Calculated properties

Compound, Space group, Theory, Remark, Result, lab value
Li4(OH)2Se, C2/m, r²SCAN+D4, -, "smallest separation ΔE_min to the next band for near-edge hole states 0.62 eV; lowest hole effective mass in any crystal direction 0.35 mₑ; splitting between the top two valence bands at the VBM 0.86 eV; in-plane hole effective mass anisotropy (max/min) 76.8; in-plane m*h,min 0.35 mₑ", -
Zn3V2O8, Cmce, "r²SCAN, quasi-harmonic to first order", -, αV/3 at room temperature (r2SCAN) 10.5 ×10⁻⁶ K⁻¹; average linear thermal expansion coefficient from 300 to 1000 K calculated with r2SCAN 11.8 ×10⁻⁶ K⁻¹; r2SCAN Grüneisen parameter γ at room temperature 1.41; r2SCAN thermal pressure coefficient at room temperature 3.98 MPa/K, "linear thermal expansion coefficient = 18.1 10⁻⁶/K (298 to 873 K, mean coefficient)"
Ga4P3SCl, Pca21, r²SCAN+D4, -, "conduction-band density of states effective mass 3.63 mₑ; closest approach in energy of the next band to the lowest conduction band in the vicinity of the CBM 0.00 eV; m*e along the lightest axis 0.55 mₑ; heaviest principal electron mass 21.25 mₑ; energy of the next band above the CBM at the same k-point, relative to the CBM 0.05 eV; hole density-of-states effective mass 1.06 mₑ", -
SrPt3B, P4mm, r2SCAN, -, ΔHf -0.69 eV/atom, -
RbNa2BN2, Immm, r2SCAN, without LO-TO splitting, highest Γ-point phonon frequency 1667 cm⁻¹, -
Ag2Ta3TeS6, Amm2, r2SCAN, -, atomic volume 19.6 Å3/atom, -
PdIn, Pm-3m, "phonons alone in PBEsol, at 300 K", -, electron mean free path λ (300 K) 8.2 nm, -
TaWB3, Cmcm, r2SCAN, -, ΔHf -0.57 eV/atom, -
Ba2Ag3Ge5, Ibam, r2SCAN, -, atomic volume 23.0 Å3/atom, -
CaMgZr2N4, P2/m, r2SCAN, -, theoretical density 5.04 g/cm³; ΔE vs. competing phases 42 meV/atom; cohesive energy (E_coh) 5.94 eV/atom, -
Li2BiInS4, C2/c, r2SCAN, -, ion-clamped dielectric constant 8.86; lowest optical phonon frequency 33 cm⁻¹; frequency of the highest optical mode at the Γ point (LO–TO splitting included) 331 cm⁻¹; average In BEC 4.63 e; highest principal index of refraction 3.11, -
Ti2CSb2, R-3m, r²SCAN+rVV10, -, ΔHf -0.56 eV/atom, -
Ac4Ge3, I-43d, r2SCAN, -, ΔHf -0.87 eV/atom, -
Te3O5F2, P21, r²SCAN+rVV10, -, atomic volume 14.4 Å3/atom, -
RuCuBe2, P4/mmm, r2SCAN, -, rms Fermi velocity 6.79 10⁵ m/s; ratio of the second-smallest to the smallest plasma frequency 1.3, -
LaScSb, I4/mmm, PBEsol, -, ΔHf -0.91 eV/atom, -